Crystal; Space group; System; experimental value; Functional; Remark; Result
HfTaNbRu3; P4mm, tetragonal; -; -; MACE-MPA-0 (machine-learned potential); -; frequency of the lowest Γ-point optical mode (negative values denote imaginary frequencies) 50.20 1/cm
B31 nickel monosilicide; -; +1.5% uniaxial strain along [010]; unstrained NiSi (Pnma): band gap 0 eV (a metal, no gap); HISS; -; theoretical energy band gap 0.0 eV
Cd4LaY; F-43m; on the lattice of Mg4LaY; -; GGA-PBEsol; -; electron-phonon resistivity at 300 K 73 μΩ cm
WVC2; P31m; -; -; r²SCAN+SOC; -; atomic volume 10 Å³/atom
ScCuIn; F-43m; on the lattice of ScZnIn; -; MS-PBEl; -; "density of states within about 0.2 eV of the Fermi energy 1.084 states/eV per atom; mean carrier speed at the Fermi energy 2.916 10⁵ m/s"
HfZrGe2O8; I-4m2, tetragonal; -3% biaxial strain in the (100) plane; -; r²SCAN; -; "strain energy E_s 35.51 meV/atom; mean biaxial stress (tension positive) -17.07 GPa"
FrBe2BO3F2; R32, rhombohedral; +2% biaxial strain in the (0001) plane, other dimensions held; -; r²SCAN; without LO-TO splitting; ω_max(Γ) 1244 1/cm
CaBi2O6; P-31m, trigonal; -0.5% biaxial strain in the (0001) plane; -; HSE; -; "a 5.476 angstrom; c-axis lattice parameter 5.071 angstrom; density 6.987 g/cm³; average nearest-neighbor distance 2.127 angstrom; smallest first-neighbour distance of calcium 2.422 angstrom; d_max from Ca to its first coordination shell 2.422 angstrom"
BeCdSn2SbAs3; Cm; -2.4% biaxial strain in the (001) plane; -; r²SCAN; without LO-TO splitting; ω_max(Γ) 485 1/cm
AgCuZnSiTe4; I-4, tetragonal; -; -; HSE03+SOC; -; bulk modulus 48 GPa
Ca3GeO; Imma, orthorhombic; +2.25% biaxial strain in the (001) plane, other dimensions held; -; r²SCAN; without LO-TO splitting; ω_max(Γ) 367 1/cm
K2CaZn2Te4; C2/m, monoclinic; -; -; MACE-MPA-0 (machine-learned potential); -; ΔE_f -1.0 eV/atom
ZnCd4In2S8; I-4m2, tetragonal; -; -; GGA-PBEsol; -; "elastic stiffness coefficient c33 64.06 GPa; elastic stiffness coefficient c44 28.34 GPa; highest Γ-point phonon frequency of the simulation cell 321.5 1/cm; formation energy referenced to the I-4m2 phases of Zn5In2S8 and Cd5In2S8 3.654 meV/atom; VRH Poisson's ratio 0.326; polycrystalline longitudinal sound velocity 3.961 km s⁻¹"
Sn2Si3; R3m; -; -; r²SCAN+SOC; -; atomic volume 26 Å³/atom
InGa2AlP4; P-42m, tetragonal; on the lattice of InGa2AlAs4; -; r²SCAN; -; "average nearest-neighbor distance 2.486 angstrom; ⟨d_NN⟩ (P site, 4-fold coordination) 2.504 angstrom"
Na2AgTlCl6; R3, rhombohedral; -; -; r²SCAN; -; atomic volume 25 Å³/atom
SnCGeSi5; Pmm2, orthorhombic; +4.5% shear strain between [001] and [010]; -; GFN1-xTB (tight binding); -; "density of states within about 0.2 eV of the Fermi energy 0.101 states/eV per atom; strain energy E_s 5.952 meV/atom; stress in shear 2.076 GPa"
BaAuCdGe2; I-4m2; -; -; PET-OMat-S (machine-learned potential); -; ΔE_f -0.5 eV/atom
Ag3Cd2BiO6; C2/m, monoclinic; -; -; AM05; -; density of states within about 0.4 eV of the Fermi energy 0.240 states/eV per atom
Cr3Si-type Mo3Al; -; -; -; GGA-PBEsol; -; "λ_e-ph 0.291; electron MFP at 300 K 7.971 nm"
titanium monosilicide; P6_3/mmc, hexagonal; -; -; vdW-DF-C09; -; "density of states within about 0.2 eV of the Fermi energy 0.571 states/eV per atom; mean carrier speed at the Fermi energy 4.912 10⁵ m/s"
Ag3AsSe4; P-43m, cubic; -; -; GGA-PBEsol; without LO-TO splitting; ω_max(Γ) 219 1/cm
CaMgTe2; R-3m; -3.6% biaxial strain in the (0001) plane; -; HSE; -; theoretical energy band gap 2.1 eV
Sb2SSeTe; P2_1/m, monoclinic; +2% biaxial strain in the (010) plane; -; MACE-MPA-0+D3(BJ) (machine-learned potential); without LO-TO splitting; ω_max(Γ) 233 1/cm